At the r2SCAN level, a neutral Sc-on-Y antisite defect in C1 Sc1 Se1 Y1 in R3m, No. 160 (64-atom cell) shows a computed largest eigenvalue gap in the neighborhood of the Fermi level of 0.412 eV and a computed E_gap (HOMO-LUMO) of 0.412 eV.
According to r2SCANh, Bi-site Ga in bismuth oxyselenide (Bi2O2Se) in I4/mmm, No. 139 (10% Ga) has a computed largest eigenvalue gap in the neighborhood of the Fermi level of 1.467 eV and a computed E_gap (HOMO-LUMO) of 1.467 eV.
At the HSE06 level, Si substituting for As (site 6 of 6) in In2Ga2PAs3 in Pm (1 in 12) shows a computed largest eigenvalue gap in the neighborhood of the Fermi level of 0.559 eV and a computed E_gap (HOMO-LUMO) of 0.000 eV.
According to HSE06, a neutral Se-on-Te antisite (site 2 of 3) in Zn6S2SeTe3 in Cm (36-atom cell) has a computed largest eigenvalue gap in the neighborhood of the Fermi level of 1.621 eV and a computed E_gap (HOMO-LUMO) of 1.621 eV.
At the r2SCAN level, P-site Co in Ag1 Cu2 P1 S4 in Pmn21, No. 31 (1 in 4) shows a computed largest eigenvalue gap in the neighborhood of the Fermi level of 0.890 eV and a computed E_gap (HOMO-LUMO) of 0.329 eV.
According to HSE06+SOC, Si-site B in orthorhombic dibarium silicate in Pnma, No. 62 (1 in 4) has a computed largest eigenvalue gap in the neighborhood of the Fermi level of 4.137 eV, a computed E_gap (HOMO-LUMO) of 1.660 eV, a cell spin magnetic moment of 1 μB, a maximum spin magnetic moment on a single atom of 0.580 μB and a maximum absolute site-resolved orbital moment m_orb of 0.004 μB.
At the LDA level, a neutral Zn monovacancy in Ge1 In1 N3 Zn1 in P21, No. 4 (36-atom cell) shows a computed largest eigenvalue gap in the neighborhood of the Fermi level of 0.618 eV and a computed E_gap (HOMO-LUMO) of 0.000 eV.
According to DD-RSH-CAM, O9 Te4 in R-3, No. 148 has a computed largest eigenvalue gap in the neighborhood of the Fermi level of 4.284 eV and a computed E_gap (HOMO-LUMO) of 4.284 eV.
At the r2SCAN+D3(BJ)-ATM level, Se-site Te (3-fold site) in Mo3 Se4 in R-3, No. 148 (12.5% Te) shows a computed largest eigenvalue gap in the neighborhood of the Fermi level of 1.007 eV and a computed E_gap (HOMO-LUMO) of 0.021 eV. In experiments on undoped Mo3 Se4 (Chevrel phase, R-3), the band gap is 0 eV (a metal, no gap).
At the DD-r2SCANH level, Tl-site Cd in S3 Se1 Ta1 Tl3 in R3m, No. 160 (1 in 12) shows a computed largest eigenvalue gap in the neighborhood of the Fermi level of 1.436 eV, a computed E_gap (HOMO-LUMO) of 1.081 eV, a cell spin magnetic moment of 1 μB and a maximum spin magnetic moment on a single atom of 0.317 μB.
At the r2SCAN0 level, Sb substituting for V in alpha-Cu3V2O8 in P-1 (1 in 4) shows a computed largest eigenvalue gap in the neighborhood of the Fermi level of 4.364 eV, a computed E_gap (HOMO-LUMO) of 4.364 eV, a cell spin magnetic moment of 6 μB and a maximum spin magnetic moment on a single atom of 0.790 μB. As measured, undoped Cu3V2O8 (P-1) has a band gap of 2.18 eV (powder, diffuse reflectance).
According to r2SCAN+rVV10, Se-site Ni in beta-gallium monoselenide (1 in 16) has a computed largest eigenvalue gap in the neighborhood of the Fermi level of 0.706 eV and a computed E_gap (HOMO-LUMO) of 0.706 eV. As measured, undoped GaSe (P63/mmc) has a band gap of 2.0 eV.
According to HSE06, Ag1 Te2 Tl3 in P21/c, No. 14 has a computed largest eigenvalue gap in the neighborhood of the Fermi level of 1.024 eV and a computed E_gap (HOMO-LUMO) of 1.024 eV.
At the PBEsol level, a neutral O monovacancy (site 5 of 5) in K2 N2 O5 in P1, No. 1 (54-atom cell) shows a computed largest eigenvalue gap in the neighborhood of the Fermi level of 1.835 eV and a computed E_gap (HOMO-LUMO) of 0.487 eV.
According to r2SCAN, Cu2 S2 Se2 Si1 Zn1 in Fmm2, No. 42 has a computed largest eigenvalue gap in the neighborhood of the Fermi level of 1.222 eV and a computed E_gap (HOMO-LUMO) of 1.222 eV.
According to DSH, a neutral Cs vacancy in CsK3Au2Sb2 in Pm (32-atom cell) has a computed largest eigenvalue gap in the neighborhood of the Fermi level of 1.109 eV, a cell spin magnetic moment of 1 μB and a maximum spin magnetic moment on a single atom of 0.098 μB.